First-principles data

VSnAs2Cl2 (P2/m) (at 0.5 GPa) was studied in DFT-PBEsol, where its computed VBM–CBM gap equals 0.00 eV.
NW2 (P-3m1, No. 164) (in the unit cell of Ta2N) was studied in DFT-PBEsol, where its computed VBM–CBM gap equals 0.00 eV.
HfO3Sr (R3m, No. 160) (at a pressure of 20 GPa) was studied in GW (G0W0 from PBE), where its computed VBM–CBM gap equals 5.64 eV. In experiments on HfO3Sr (cubic perovskite, Pm-3m) at ambient pressure, the band gap is 6.1 eV.
NaCuO (I4/mmm) was studied in PBE0, where its computed VBM–CBM gap equals 3.36 eV.
Within r2SCANh, ScAl3N4 (Cm) (Cm order with 42% unlike pairs) is found to have a computed VBM–CBM gap of 4.89 eV.
TiNiGeSi (Pm) (-0.8% biaxial strain in the (001) plane) was studied in DFT-PBEsol, where its computed VBM–CBM gap equals 0.00 eV.
Within LAK, ordered Hf0.5Ti0.5C (R-3m, No. 166) (under biaxial strain of -1.5% in the (0001) plane) is found to have a computed VBM–CBM gap of 0.00 eV.
Within GW (G0W0 from PBE), cubic F2Pb ((111) biaxial strain, ε_∥ = +3%, ε_⊥ = 0) is found to have a computed VBM–CBM gap of 6.16 eV. Experiment gives unstrained F2Pb (cubic, Fm-3m) a band gap of 5.0 eV.
Within DFT-r2SCAN, hexagonal La2O3 (under biaxial strain of +0.75% in the (0001) plane) is found to have a computed VBM–CBM gap of 4.20 eV. In the lab, unstrained La2O3 (P-3m1) shows a band gap of 5.4 eV (single crystal, optical absorption edge).
chalcopyrite LiInTe2 (I-42d) (+3% biaxial strain in the (001) plane) was studied in LAK, where its computed VBM–CBM gap equals 1.98 eV. Experimentally, unstrained LiInTe2 (chalcopyrite, I-42d) has a band gap of 1.46 eV.
Within LAK, GeNa6Te (P-6m2, No. 187) is found to have a computed VBM–CBM gap of 0.00 eV.
Sn2S3Se (Pm) (+3% biaxial strain in the (100) plane) was studied in DFT-HSE06, where its computed VBM–CBM gap equals 1.45 eV.